DFT results

4H-SiC (P63mc), +1.5% biaxial strain in the (0001) plane / GGA-PBE / calculated smallest direct gap 3.357 eV [experiment: unstrained SiC (3C, F-43m): smallest direct gap = 6.0 eV (298 K)]
Cl1 Cu3 S3 Te1 (R3m), +1.6% biaxial strain parallel to (0001) / LDA+SOC / calculated smallest direct gap 0.612 eV
Mo1 S3 Te1 W1 (P3m1), +3% biaxial strain parallel to (0001) / PBE0@PBE / calculated smallest direct gap 2.003 eV
Cd2 Mg1 S3 (Cmc2$_1$) / GLLB-SC / calculated smallest direct gap 3.413 eV
tetragonal perovskite BaTiO$_3$, +0.75% biaxial strain parallel to (100) / GGA-PBE / calculated smallest direct gap 2.328 eV [experiment: unstrained BaTiO3 (tetragonal, P4mm): smallest direct gap = 3.13 eV (single crystal, 298 K, from k^2 extrapolation, optical absorption edge)]
ordered InSe$_{0.5}$S$_{0.5}$ (R3m) / HSE06@PBE / calculated smallest direct gap 1.109 eV
P1 Pb1 S3 (P2$_1$/c), using the PbPSe$_3$ cell parameters / r2SCANh / calculated smallest direct gap 3.495 eV [experiment: unstrained P1 Pb1 S3 (monoclinic, P21/c): band gap = 2.46 eV]
GeSe, sheet, +1% uniaxial strain in its plane, at right angles to a shortest lattice vector / HSE / calculated smallest direct gap 1.305 eV
Al1 Lu1 O3 (P6$_3$/mmc) / GGA-PBE / calculated smallest direct gap 3.936 eV
Al1 O6 Sc3 (R3), +3% [0001] uniaxial strain / HSE / calculated smallest direct gap 6.314 eV
ordered WSe$_{0.5}$Te$_{1.5}$ (P3m1), +1.2% biaxial strain parallel to (0001) / HSEsol / calculated smallest direct gap 1.050 eV
rutile MnF$_2$, using the FeF$_2$ cell parameters / GGA-PBEsol / calculated smallest direct gap 2.246 eV [experiment: unstrained MnF2 (rutile, P42/mnm): band gap = 9.0 eV]
ordered Sn$_{0.5}$Si$_{0.5}$O$_2$ (P2) / GGA-PBE / calculated smallest direct gap 2.271 eV
Mg1 Nb2 O9 Sr3 (P$\bar{3}$m1), +1% [11$\bar{2}$0] uniaxial strain / HSE / calculated smallest direct gap 4.405 eV
calcite-type InBO$_3$, -1.5% biaxial strain parallel to (10$\bar{1}$0) / GGA-PBEsol / calculated smallest direct gap 3.384 eV
Ga1 N3 Sc1 Y1 (P3m1), -1% biaxial strain parallel to (0001) / HSE / calculated smallest direct gap 2.910 eV
KBe2BO3F2 (R-3c) / rSCAN / calculated smallest direct gap 6.843 eV [experiment: KBe2BO3F2 (R32): optical gap = 8.43 eV (UV absorption edge)]
ordered W$_{0.25}$Mo$_{0.75}$S$_2$ (Imm2), +3% biaxial strain parallel to (010) / GFN1-xTB (tight binding) / calculated smallest direct gap 1.127 eV
O6 Sr2 Ti1 Zr1 (P4/mmm), at 15 gigapascals / GW (G0W0@PBEsol) / calculated smallest direct gap 4.332 eV
Ba2 Hf1 O6 Pb1 (Cmmm), using the Sr$_2$HfPbO$_6$ cell parameters / GW (G0W0@PBE) / calculated smallest direct gap 1.886 eV
cotunnite HfO$_2$ (Pnma), -1.5% biaxial strain parallel to (100) / HSE06@PBE / calculated smallest direct gap 4.976 eV [experiment: unstrained HfO2 (monoclinic, P21/c): smallest direct gap = 5.61 eV (powder, 300 K, diffuse reflectance)]
Pb3 S2 Se2 Sr1 (R$\bar{3}$m) / GGA-PBEsol / calculated smallest direct gap 0.695 eV
CaSnF4 (P4/nmm) / PBE+D3(BJ) / calculated smallest direct gap 3.616 eV
Hf2 K1 O6 Sc1 (Amm2) / GGA-PBEsol / calculated smallest direct gap 3.786 eV
double perovskite Cs$_2$AgInBr$_6$ (Fm$\bar{3}$m) / PBE+D3 (remark: doubtful: the gap is so narrow that the bands may be crossed or inverted) / calculated smallest direct gap 0.126 eV [experiment: optical gap = 2.36 eV (powder, diffuse reflectance)]
ilmenite LiNbO$_3$ / SCAN / calculated smallest direct gap 4.349 eV [experiment: LiNbO3 (R3c): smallest direct gap = 4.3 eV (single crystal, 298 K, direct transition)]
BaCd2CTe (P3m1) / DFT-LDA / calculated smallest direct gap 0.147 eV
Hf4SSe7 (P3m1), +2% biaxial strain in the (0001) plane / DFT-LDA / calculated smallest direct gap 0.938 eV
Al3 As2 P1 (I$\bar{4}$m2), +2.25% strain along [100], no Poisson relaxation / GGA-PBEsol / calculated smallest direct gap 1.604 eV
lonsdaleite Si, -1% biaxial strain parallel to (10$\bar{1}$0) / HSE06@PBE / calculated smallest direct gap 1.515 eV [experiment: unstrained Si (phase not stated): smallest direct gap = 3.4 eV (4.2 K, at Γ point)]
cubic BaZrO$_3$ (Pm$\bar{3}$m) / GW (G0W0@PBE) / calculated smallest direct gap 4.874 eV [experiment: smallest direct gap = 4.89 eV (cubic perovskite, UV-visible transmittance)]
Cd1 Pb1 Se2 (P3m1) / HSE / calculated smallest direct gap 2.303 eV